According to r2SCAN meta-GGA, a free-standing 2D crystal of LaTe$_{3}$ has a DOS near E$_{F}$ (about ±0.4 eV) of 0.854 states/eV per atom.

According to HSE06 hybrid DFT, a neutral S-on-Te antisite (3-fold site) in Bi4S3Te3 (P-1) (30-atom cell) has a calculated maximum gap around the Fermi energy of 0.727 eV and a calculated highest occupied to lowest unoccupied eigenvalue gap of 0.727 eV. Experiment gives undoped Bi2Te1.5S1.5 (alloy, R-3m) a band gap of 0.2 eV (ARPES at 10-80 K).

At the GFN1-xTB (tight binding) level, a neutral Si vacancy (site 3 of 4) in CGeSi$_{14}$ (No. 115) (32-site supercell) shows a calculated highest occupied to lowest unoccupied eigenvalue gap of 0.000 eV.

At the rigid-ion Morse (force field) level, the (100) surface of SnO2 (P42/nmc) (10.8 Å film) shows a specific surface energy of 1.79 J/m².

At the DFT (PBE) level, a slab model of the (110) surface of HgTe (ca. 12 Å thick) shows a calculated lowest direct bandgap of 0.456 eV.

At the DFT (PBE) level, a neutral Ga vacancy in CsGaS$_{2}$-mC16 (32-site supercell) (remark: doubtful) shows a M$_{tot}$ per cell of 1 Bohr magnetons.

At the DFT (PBE) level, a Bi-on-Se substitution (site 2 of 5) in Cd$_{4}$Hg$_{2}$SSe$_{5}$ (No. 156) (1 out of 15) shows a unit-cell parameter a of 4.377 Å, a unit-cell parameter c of 21.72 Å, a doped-site bond distance d$_{avg}$, averaged over the 4 nearest neighbours of 2.888 Å and a ΔV/V (per-atom volumes) of 1.590 %.

According to r2SCAN meta-GGA, the (100) surface of ZrHf3O8 (Cmmm) (6.8 Å film) has a CBM depth below vacuum of 3.18 eV.